Simulation summary

formula; space group; case; method; remark; highest optical phonon frequency at Γ [1/cm]; lab value
Mg2SSe; P3m1; -; PET-MAD-S 1.6 (machine-learned potential); without LO-TO splitting; 372; -
MnFe2; P-3m1, #164; biaxially strained by -4.5% in the (0001) plane; MEAM (force field); without LO-TO splitting; 223; -
ordered K0.5Na0.5GaTe2; I422, #97; -; r2SCAN; without LO-TO splitting; 228; -
Cd3Se2Te; Cmc2_1, #36; -; PBEsol; without LO-TO splitting; 187; -
β-gallium selenide; P6_3/mmc, #194; 1.5 GPa; LDA; without LO-TO splitting; 324; GaSe (hexagonal layered (beta), P63/mmc) at ambient pressure: highest zone-centre phonon = 306.4 cm⁻¹ (single crystal, Raman scattering)
CdCl2; -; sheet; PBE; without LO-TO splitting; 227; -
Fe3CoPt4Ni4; Pmm2; -; EAM (force field); without LO-TO splitting; 287; -
ordered Ge0.75Si0.25; P-4m2, #115; biaxially strained by -3% in the (100) plane, cell otherwise fixed; GFN1-xTB (tight binding); without LO-TO splitting; 367; -
Sn2SbAuS5; P3m1, #156; -; PET-OMAD-S (machine-learned potential); without LO-TO splitting; 287; -
Li4CaSe2I2; P4/mmm, #123; -; MACE-MPA-0 (machine-learned potential); without LO-TO splitting; 425; -
Pb2SbCl; P3m1, #156; -; PBEsol; without LO-TO splitting; 130; -
NaCl; Fm-3m; on the lattice of NaBr; PBEsol; without LO-TO splitting; 95; unstrained NaCl (cubic, Fm-3m): zone-centre TO phonon = 164 cm⁻¹
LaIr3Si2; P6/mmm, #191; -; PBEsol; without LO-TO splitting; 434; -
hexagonal close-packed lanthanum; -; biaxially strained by -0.8% in the (0001) plane; LDA; without LO-TO splitting; 86; -
α-lanthanum dicarbide; -; -0.8% [001] uniaxial strain; WC; without LO-TO splitting; 1651; -
MnFe4Pd5; P2/m, #10; -; MACE-MPA-0 (machine-learned potential); without LO-TO splitting; 224; -